Simulation summary

## Bi₃InAg₂ (space group Amm2)
DFT (LDA) results
computed VBM–CBM gap: 0.00 eV

## RuBaN₃ (space group Cmcm)
OFR2 results
ΔHf: -0.45 eV atom⁻¹

## In₂WOF₅ (space group I4mm)
DFT (LDA) results
remark: doubtful: the average over energy may be far from the value at the Fermi level itself, and can even change the other way
density of states N(E) averaged over approximately EF ± 0.2 eV: 0.601 states/eV per atom

## Rh2Cu4Al9 (space group P-3m1)
MS-PBEl results
density of states N(E) averaged over approximately EF ± 0.4 eV: 0.207 states/eV per atom

## Sn₄CuLiNbHf (space group Pmm2)
PET-OMat-S (machine-learned potential) results
lowest q = 0 optical phonon frequency ν_opt (minus sign if imaginary): 63.64 cm^-1

## Sn₂Sb₂Te₃S₂ (space group Cm), -4.5% (100) biaxial strain, out-of-plane dimension fixed
LAK results
computed VBM–CBM gap: 0.00 eV

## NiPt₂Ta (space group I4/mmm)
DFT-HSE06 results
ΔHf: -0.77 eV atom⁻¹

## Zn₄SSe₃ (space group Amm2), -0.5% strain applied along the [010] axis
DFT-HSE06 results
computed VBM–CBM gap: 2.54 eV

## BiScTe₃ (space group P1̄)
DFT-r2SCAN results
average electron effective mass: 0.84 mₑ

## HfMnPt2 (space group P4/mmm)
DFT-PBEsol results
C12: 168.0 GPa
C13: 161.5 GPa
C33: 376.9 GPa
C44: 128.8 GPa
maximum site-projected spin moment: 2.927 μ_B
magnetocrystalline anisotropy energy (MAE, easy axis positive): 0.458 meV per atom

## AlSnMg₆ (space group P4/mmm)
DFT-PBEsol results
ΔHf: -0.08 eV atom⁻¹

## lithium cyanide (LiCN) (space group Pnma)
r2SCAN0 results
computed VBM–CBM gap: 8.45 eV

## AlCu₄Sc₅ (space group P4/mmm), +1.5% strain applied along the [100] axis
HISS results
density of states N(E) averaged over approximately EF ± 0.2 eV: 0.494 states/eV per atom

## AlGa₂Sb₃ (space group F222)
PET-OMat-S (machine-learned potential) results
ΔHf: 0.05 eV atom⁻¹

## Al₇Cu₅ (space group Amm2)
MACE-MPA-0 (machine-learned potential) results
remark: without LO-TO splitting
highest phonon wavenumber at q = 0 (without LO–TO splitting): 321 cm^-1

## O3-NaNiO2 (space group R-3m)
DFT-PBEsol results
volume: 9.7 Å³/atom
observed: NaNiO2 (C2/m): volume = 9.98 Å³/atom (diffraction)

## InAl₃S₄F₄ (space group P3m1)
rVV10 results
bulk modulus B: 37 GPa

## Sc₂Rb₂Sb₂S (space group I4/mmm)
DFT (LDA) results
density of states N(E) averaged over approximately EF ± 0.2 eV: 0.278 states/eV per atom

## europium hydride chloride (EuHCl) (space group P4/nmm), +0.5% strain applied along the [110] axis
MVS results
maximum site-projected spin moment: 6.626 μ_B

## Cu₂Sc₂GeSiSb₂ (space group P4̄m2)
r2SCAN+SOC results
ΔHf: -0.43 eV atom⁻¹

## Cu₂CaO₃ (space group Pmmn), -1% biaxial strain parallel to (001)
DFT-r2SCAN results
density of states N(E) averaged over approximately EF ± 0.4 eV: 0.274 states/eV per atom
energy relative to the unstrained structure: 1.431 meV per atom
half-trace of the in-plane stress tensor (compression negative): -1.954 GPa

## Bi₂PbS₄ (space group R3̄m), -3% biaxial strain parallel to (0001)
r2SCAN+rVV10 results
length of lattice vector a: 3.942 angstrom
c: 39.65 angstrom
calculated density: 7.036 g/cm^3
mean nearest-neighbor separation: 2.800 angstrom
distance from sulfur to the closest atom in its first coordination shell: 2.707 angstrom
maximum first-shell bond length around sulfur: 2.961 angstrom
observed: unstrained Bi2PbS4 (galenabismuthite, Pnma): density = 7.04 g/cm³ (298 K)

## ReHf₂S₃Se₃ (space group Cm)
DFT-HSE06 results
density of states N(E) averaged over approximately EF ± 0.2 eV: 0.104 states/eV per atom

## VCo₂GeSi₂ (space group P4/mmm)
MS0 results
remark: doubtful: it includes the strain energy of another functional's geometry
ΔHf: -0.20 eV atom⁻¹